Simulation summary

formula & symmetry & case & functional & remark & calculated band gap [eV] & measured \\
\hline
PbGeGa2F10 & C2 & - & PBEsol & - & 3.74 & - \\
tetragonal CdMgTe$_4$Zn$_2$ & I$\bar{4}$m2, No. 119 & - & sX-LDA & - & 0.00 & - \\
tetradymite (Bi$_2$STe$_2$) & R$\bar{3}$m, No. 166 & - & evGW0@r²SCAN & - & 0.72 & band gap 0.22 eV (polycrystal, from the Seebeck coefficient against temperature) \\
tetragonal MnN (manganese mononitride) & I4/mmm, No. 139 & under biaxial strain of +1% in the (001) plane & HSE06 & - & 0.00 & - \\
monoclinic Al$_2$GaInS$_2$Se$_2$ & Cm, No. 8 & Cm-ordered, unlike-pair fraction 0% & mTASK & - & 3.09 & - \\
cubic Laves phase uranium dialuminide & - & uniaxially strained by +0.8% along [001] & WC & - & 0.00 & unstrained UAl2 (Fd-3m): band gap 0 eV (a metal, no gap) \\
hexagonal Se$_8$VW$_3$ & P$\bar{6}$m2, No. 187 & - & MS0 & doubtful: the gap is so narrow that the bands may be crossed or inverted & 0.10 & - \\
tetragonal SrO$_2$ (strontium peroxide) & I4/mmm, No. 139 & uniaxially strained by +2% along [100] & HSE06 & - & 4.49 & - \\